Simulation summary

C6HBr2N3O6 (C2), at 3 GPa / HSE06+D3(BJ) / calculated band gap E_g: 3.32 eV
Mo2Co3Al (Cmmm), at 4 GPa / vdW-DF2 / calculated band gap E_g: 0.00 eV
Pt3AgCu2Al2 (Pmmm) / r2SCAN+rVV10 / calculated band gap E_g: 0.00 eV
Cd2SnCuS4 (Imm2) / hybrid DFT (HSE06) / calculated band gap E_g: 0.00 eV
Ba3CaHf2O8 (P-3m1) / DFT (r2SCAN) (remark: doubtful: two programs disagree under PBEsol) / calculated band gap E_g: 4.36 eV
Mo2FeGaN (P4/mmm), on the lattice of Cr2FeGaN / PBEsol+DMFT / calculated band gap E_g: 0.00 eV
CuAlS2 (P-4m2) / MS0 / calculated band gap E_g: 2.09 eV [expt.: CuAlS2 (I-42d): band gap 3.55 eV (as the free exciton's energy, at 10 or 77 K, by photoluminescence, on a single crystal)]
Cu2ZnGeS4 (Ama2), -2% biaxial strain in the (001) plane / hybrid DFT (HSE06) (remark: doubtful: the cell may not be fully relaxed) / calculated band gap E_g: 1.53 eV [expt.: unstrained Cu2ZnGeS4 (wurtz-stannite, Pmn21): band gap 2.25 eV (direct)]
CaSnS2 (Imma) / mBEEF / calculated band gap E_g: 0.24 eV
Ba2SnTe5 (Cm) / TM / calculated band gap E_g: 0.00 eV
FeB (P-6m2) / PBEsol+SOC / calculated band gap E_g: 0.00 eV [expt.: FeB (Pnma): band gap 0 eV (a metal, no gap)]
TiVNi8 (Pmmm) / SG4 / calculated band gap E_g: 0.00 eV